DFT results

HfPd (space group Cmcm) by HSE06 (remark: without LO-TO splitting) → highest phonon wavenumber at q = 0 (without LO–TO splitting) 176 cm⁻¹
MgS2 (space group Pa-3), +1% biaxial strain in the (001) plane by PBEsol (remark: without LO-TO splitting) → highest phonon wavenumber at q = 0 (without LO–TO splitting) 486 cm⁻¹
Pd₄InGaAl₄ (space group C2/m, monoclinic) by r²SCAN (remark: without LO-TO splitting) → highest phonon wavenumber at q = 0 (without LO–TO splitting) 334 cm⁻¹
Sr₃V₂O₈ (space group R3̄m, rhombohedral), (101̄0) biaxial strain, ε = -1.5% by r²SCAN (remark: without LO-TO splitting) → highest phonon wavenumber at q = 0 (without LO–TO splitting) 917 cm⁻¹
Mg₂Zn₂SSe₃ (space group P3m1, trigonal) by PET-OMat-S+D3(BJ) (machine-learned potential) (remark: without LO-TO splitting) → highest phonon wavenumber at q = 0 (without LO–TO splitting) 378 cm⁻¹
c-Hf₃N₄, +3% strain along [110], no Poisson relaxation by r²SCAN (remark: without LO-TO splitting) → highest phonon wavenumber at q = 0 (without LO–TO splitting) 695 cm⁻¹
Mg₃AlGaSe₆ (space group R3m, rhombohedral) by PET-OMAD-S+D3(BJ) (machine-learned potential) (remark: without LO-TO splitting) → highest phonon wavenumber at q = 0 (without LO–TO splitting) 369 cm⁻¹
CuYCl₄ (space group I4̄, tetragonal) by PBEsol (remark: doubtful: it relaxed to a cell whose proportions differ from the given one's by over 8%; without LO-TO splitting) → highest phonon wavenumber at q = 0 (without LO–TO splitting) 302 cm⁻¹
CaAgIn (space group I4/mmm, tetragonal) by PBEsol (remark: without LO-TO splitting) → highest phonon wavenumber at q = 0 (without LO–TO splitting) 168 cm⁻¹
Mg₂SeTe (space group I4̄2d, tetragonal) by PBEsol (remark: without LO-TO splitting) → highest phonon wavenumber at q = 0 (without LO–TO splitting) 301 cm⁻¹
Pb₂C (space group I4̄m2, tetragonal) by HISS (remark: without LO-TO splitting) → highest phonon wavenumber at q = 0 (without LO–TO splitting) 577 cm⁻¹
Pb3HgSe2Te2 (space group R3m) by r²SCAN (remark: without LO-TO splitting) → highest phonon wavenumber at q = 0 (without LO–TO splitting) 138 cm⁻¹
CdSn₃O₄ (space group Amm2, orthorhombic), (001) biaxial strain, ε = -1% by HSE06+D3(BJ) (remark: without LO-TO splitting) → highest phonon wavenumber at q = 0 (without LO–TO splitting) 577 cm⁻¹
B₄CO₄ (space group I4̄, tetragonal), pressure: 5 GPa by PBEsol (remark: without LO-TO splitting) → highest phonon wavenumber at q = 0 (without LO–TO splitting) 1182 cm⁻¹
TiWP2 (space group P-3m1) by r²SCAN (remark: without LO-TO splitting) → highest phonon wavenumber at q = 0 (without LO–TO splitting) 422 cm⁻¹
Au3InBi2 (space group I4/mmm) by HSE06 (remark: without LO-TO splitting) → highest phonon wavenumber at q = 0 (without LO–TO splitting) 124 cm⁻¹
In₅GaAs₂Sb₄ (space group C2, monoclinic), (001) biaxial strain, ε = +4.5% by PBEsol (remark: without LO-TO splitting) → highest phonon wavenumber at q = 0 (without LO–TO splitting) 200 cm⁻¹
H₂Sb₂ZrO₆ (space group P3̄m1, trigonal) by HSE06+D3 (remark: without LO-TO splitting) → highest phonon wavenumber at q = 0 (without LO–TO splitting) 2080 cm⁻¹
CsKCaBrI₃ (space group Imm2, orthorhombic) by r²SCAN (remark: without LO-TO splitting) → highest phonon wavenumber at q = 0 (without LO–TO splitting) 221 cm⁻¹
In₅GaN₆ (space group C222, orthorhombic) by r²SCAN (remark: without LO-TO splitting) → highest phonon wavenumber at q = 0 (without LO–TO splitting) 617 cm⁻¹
CaVZnF6 (space group P312), +3.6% biaxial strain in the (0001) plane, other dimensions held by CAM-B3LYP (remark: without LO-TO splitting) → highest phonon wavenumber at q = 0 (without LO–TO splitting) 408 cm⁻¹
HfW (space group Fd-3m) by HISS (remark: without LO-TO splitting) → highest phonon wavenumber at q = 0 (without LO–TO splitting) 171 cm⁻¹
Rb2AgRhF6 (space group Fm-3m) by r²SCAN (remark: without LO-TO splitting) → highest phonon wavenumber at q = 0 (without LO–TO splitting) 511 cm⁻¹
BeZn4SSe4 (space group R3m) by PET-OMat-S (machine-learned potential) (remark: without LO-TO splitting) → highest phonon wavenumber at q = 0 (without LO–TO splitting) 515 cm⁻¹
YGaSe₂ (space group R3̄m, rhombohedral) by WC (remark: without LO-TO splitting) → highest phonon wavenumber at q = 0 (without LO–TO splitting) 208 cm⁻¹
B₂NP (space group Pmn2₁, orthorhombic) by PBEsol (remark: without LO-TO splitting) → highest phonon wavenumber at q = 0 (without LO–TO splitting) 996 cm⁻¹
Cu₂In₂STe₃ (space group C2, monoclinic) by PBEsol (remark: without LO-TO splitting) → highest phonon wavenumber at q = 0 (without LO–TO splitting) 293 cm⁻¹
Mg₂SiTe₄ (space group I4̄2m, tetragonal) by GAM (remark: without LO-TO splitting) → highest phonon wavenumber at q = 0 (without LO–TO splitting) 349 cm⁻¹
TiNb₅W₂Al₄ (space group I4mm, tetragonal), [110], [001] shear strain component = +1.2% by MACE-MPA-0 (machine-learned potential) (remark: doubtful: the cells may differ in a second way, such as a distortion that only some of them made, so their differences needn't come from the stated change; without LO-TO splitting) → highest phonon wavenumber at q = 0 (without LO–TO splitting) 310 cm⁻¹
cubic AlN (space group F4̄3m, cubic) by MEAM (force field) (remark: without LO-TO splitting) → highest phonon wavenumber at q = 0 (without LO–TO splitting) 805 cm⁻¹ [experiment: AlN (F-43m): highest zone-centre phonon = 646 cm⁻¹ (film, infrared spectroscopic ellipsometry)]
Pb₂GeSSe₅ (space group P3m1, trigonal), keeping the Sn₂GeSSe₅ lattice by rVV10 (remark: without LO-TO splitting) → highest phonon wavenumber at q = 0 (without LO–TO splitting) 254 cm⁻¹
ZnGeP₂ (space group I4̄2d, tetragonal), keeping the ZnGeAs₂ lattice by HSE06 (remark: without LO-TO splitting) → highest phonon wavenumber at q = 0 (without LO–TO splitting) 343 cm⁻¹ [experiment: unstrained ZnGeP2 (I-42d): highest zone-centre phonon = 399 cm⁻¹ (optical phonon spectroscopy)]